DFT results

[r2SCAN+rVV10] WVSe2Te2, sheet (remark: doubtful): WF = 4.78 eV
[DFT-PBEsol] FeInO3 [P6_3/mmc], biaxially strained by -3% in the (0001) plane, cell otherwise fixed: density of states within about 0.2 eV of the Fermi energy = 0.612 states/eV per atom, spin polarisation of the electronic states near the Fermi level = -84.09 %, largest on-site spin moment = 2.226 Bohr magnetons, strain energy = 29.02 meV atom⁻¹, avg. in-plane stress (+ = tension) = -14.43 GPa
[rev-vdW-DF2] SeI2 [P4_2/mnm]: average volume per atom = 40.7 Å³/atom
[DFT-PBEsol] V3NbO8 [Cmmm]: longest V bond length in the first coordination shell = 1.968 Å
[rigid-ion Morse (force field)] TiGe2O6 [C222]: average volume per atom = 17.8 Å³/atom
[DFT-PBE] MnFePt2 [P4/mmm] (remark: not the ground state): calculated electronic band gap = 0.00 eV
[PBE+D3(BJ)] HfTiCl8 [P2], -1.5% uniaxial strain along [001]: strain energy = 0.262 meV atom⁻¹, uniaxial normal stress (compression negative) = -0.209 GPa
[PET-OMat-S (machine-learned potential)] FeBC [P6_3mc], -1% (11-20) biaxial strain: average volume per atom = 7.6 Å³/atom
[PBE0@PBE] K3S2O [P3]: calculated lowest direct band-gap energy E_dir = 3.599 eV
[HSE06@PBE] wurtzite MgTe [P6_3mc], -1.5% (0001) biaxial strain: calculated lowest direct band-gap energy E_dir = 3.146 eV; vs experiment: unstrained MgTe (β, wurtzite, P63mc): band gap 3.49 eV (direct)
[PW91] wurtzite SiGe [P6_3mc], -2.25% [1-100] uniaxial strain, lateral dimensions fixed: strain energy = 5.711 meV atom⁻¹, uniaxial normal stress (compression negative) = -3.720 GPa
[DFT-PBEsol] V3HfO8 [Immm]: net spin moment = 0.25 μB/atom
[DFT-PBEsol] HgBaS2 [R-3m]: heat of formation = -1.15 eV atom⁻¹
[BLYP] Zn2MgO3 [P3m1], ordered, space group P3m1, 33% unlike pairs: calculated lowest direct band-gap energy E_dir = 1.461 eV; vs experiment: Zn2MgO3 (alloy, P63mc): band gap 3.99 eV (film, optical transmission)
[WC] Li2AuGa [F-43m], at 15 GPa: density of states within about 0.2 eV of the Fermi energy = 0.263 states/eV per atom, average Fermi velocity = 11.12 10⁵ m/s
[GFN1-xTB (tight binding)] C [Fd-3m], -1% (001) biaxial strain (remark: without LO-TO splitting): ω_max(Γ) = 1341 cm⁻¹; vs experiment: unstrained C (diamond, Fd-3m): highest zone-centre phonon 1332 cm⁻¹ (single crystal, Raman)
[DFT-PBEsol] MnZn [Pm-3m]: heat of formation = 0.10 eV atom⁻¹
[DFT-PBEsol] hexagonal close-packed Ag, +2.4% (10-10) biaxial strain: lowest ω_opt(Γ) (< 0 if imaginary) = 58.92 cm⁻¹
[DFT (LDA)] rock-salt AgCl [Fm-3m], -1.5% uniaxial strain along [110]: average volume per atom = 19.4 Å³/atom; vs experiment: unstrained AgCl (Fm-3m): volume 21.33 Å³/atom (diffraction)
[DFT (LDA)] BN [P-6m2]: Hill shear modulus = 99.10 GPa, VRH Young's modulus = 242.3 GPa, elastic constant C11 = 931.7 GPa, elastic constant C12 = 226.5 GPa, elastic constant C13 = 0.55 GPa; vs experiment: BN (cubic (c-BN), F-43m): shear modulus 405 GPa; BN (hexagonal, P63/mmc): Young's modulus 85.5 GPa (ceramic, 298 K, hot-pressed, parallel to pressing direction)
[PET-OMat-S (machine-learned potential)] Ge-IV, -2% (111) biaxial strain: average volume per atom = 21.2 Å³/atom; vs experiment: unstrained Ge (Fd-3m): volume 22.64 Å³/atom (298 K, diffraction)
[DFT-PBEsol] HfSe2, 2D sheet: lowest ω_opt(Γ) (< 0 if imaginary) = 95.16 cm⁻¹
[GW (G0W0 from PBE)] Ga2PAs [Cm], -2% (100) biaxial strain: calculated electronic band gap = 1.58 eV; vs experiment: unstrained GaP0.5As0.5 (alloy, F-43m): band gap 2.05 eV
[DFT-PBEsol] HfS2 [P4_2/mnm] (remark: doubtful): average volume per atom = 22.2 Å³/atom
[PBE+D3(BJ)] SbVP2Cl2 [P-6m2]: net spin moment = 0.04 μB/atom
[GFN1-xTB (tight binding)] B2NP [Cm], -1.5% biaxial strain in the (001) plane: calculated electronic band gap = 1.92 eV
[revTPSS] Zr4GeSi7 [C2]: calculated electronic band gap = 0.00 eV
[DFT-PBEsol] Sn2Rb2O5 [P4/mmm], uniaxial strain ε = +1.2% along [100]: average volume per atom = 16.5 Å³/atom
[PBE+D3(BJ)] Cd4S2SeTe [Pm], at 1.5 GPa: average volume per atom = 27.5 Å³/atom
[DFT-PBEsol] rutile GeO2, 5 GPa: calculated lowest direct band-gap energy E_dir = 1.813 eV; vs experiment: GeO2 (rutile, P42/mnm) at ambient pressure: band gap 4.6 eV (single crystal, spectroscopic ellipsometry)
[PBE+D3(BJ)] Zr2SSeTe2 [P3m1], uniaxial strain ε = -1% along [1-100]: average volume per atom = 26.1 Å³/atom
[DFT-PBEsol] Sr2H2ClBr [P4mm], +0.8% uniaxial strain along [100]: average volume per atom = 20.0 Å³/atom